[DFT (LDA)] In3Al2P3As2 (R3m), (11-20) surface, 8.3 Å film: computed band gap = 1.3 eV
[DFT-PBE] hexagonal trilithium antimonide(0001) surface (P6_3/mmc), 8.3 Å thin film: computed band gap = 1.1 eV; vs measured: Li3Sb (hexagonal, P63/mmc): band gap = 1.0 eV (n-type)
[DFT (r2SCAN)] palladium (Pd), (10-10) slab, film thickness ~9 Å: computed band gap = 0.0 eV
[r2SCAN+rVV10] TiMoN2 (P-6m2), (11-20) surface, 5.7 Å film: computed band gap = 0.0 eV
[DFT-PBE] Li2AuF5 (Cmcm): computed band gap = 1.5 eV
[hybrid DFT (HSE06)] scheelite-type thorium orthogermanate(001) surface, 8.6 Å thin film: computed band gap = 5.6 eV
[HSE06@PBE] Cd4SnSiO8 (C2/m): computed band gap = 1.8 eV
[DFT (LDA)] Y2ScIn3AlGaN8 (Cm): computed band gap = 1.2 eV
[PBE0] SrCaF4 (P4/mmm): computed band gap = 9.6 eV
[HSE03] In3PAsSb(11-20) surface (P3m1), 4.4 Å thin film: computed band gap = 1.9 eV
[DFT-PBE] m-zirconium oxide(001) surface, 5.2 Å thin film: computed band gap = 4.0 eV; vs measured: bulk ZrO2 (P21/c): band gap = 5.3 eV
[PBE0] defect chalcopyrite CdAl2Te4 (I-4): computed band gap = 3.0 eV
[HSE06@PBE] Ga3InP3As (P1): computed band gap = 1.8 eV
[DFT-PBEsol] SrAs2O6 (P-31m): computed band gap = 3.4 eV
[vdW-DF-cx] GeBiTe2 (R-3m): computed band gap = 0.0 eV
[HSEsol] coloradoite (mercury(II) telluride), (110) facet, 9.2 Å thin film: computed band gap = 1.2 eV; vs measured: bulk HgTe (F-43m): band gap = 0.0 eV (300 K)